formula & space group & system & functional & theoretical band gap [eV] & expt. \\
\hline
HgCdMg2Se4 & I-4 & - & HISS+SOC & 2.35 & - \\
LuKO2 & P6_3/mmc & constrained to the KYO2 lattice & DFT (r2SCAN) & 3.95 & - \\
Au4Cu & I4/mmm & - & r2SCAN+SOC & 0.00 & - \\
Cu3ZnMg4 & P4/mmm & - & MS0 & 0.00 & - \\
ZnBeSe2 & P3m1 & uniaxial [0001] strain of -1.5% & RS-DDH & 3.53 & - \\
Po3TeCl4 & Cm & - & rVV10 & 0.34 & - \\
MgCu2SiS4 & Pmn21 & -3.6% biaxial strain in the (010) plane & SCAN+rVV10 & 2.23 & unstrained MgCu2SiS4 (Pmn21): band gap 3.2 eV (powder, UV/Vis/NIR diffuse reflectance) \\
HgI2Cl & P1 & - & SCAN+rVV10 & 2.04 & - \\
tetragonal perovskite strontium hafnate & - & biaxial ε∥ = +1.5%, (110) plane & DFT (PBEsol) & 3.93 & unstrained SrHfO3 (cubic perovskite, Pm-3m): band gap 6.1 eV \\
SnMg4Se2Te3 & R3m & +2% biaxial strain in (0001), no Poisson relaxation & hybrid DFT (HSE06) & 0.44 & - \\
GaInN2 & I-42d & biaxial ε∥ = -0.5%, (001) plane & hybrid DFT (HSE06) & 1.55 & In0.5Ga0.5N (alloy, wurtzite, P63mc): band gap 1.75 eV (film, 295 K, optical absorption) \\
AlZn3 & P-1 & - & HISS & 0.00 & - \\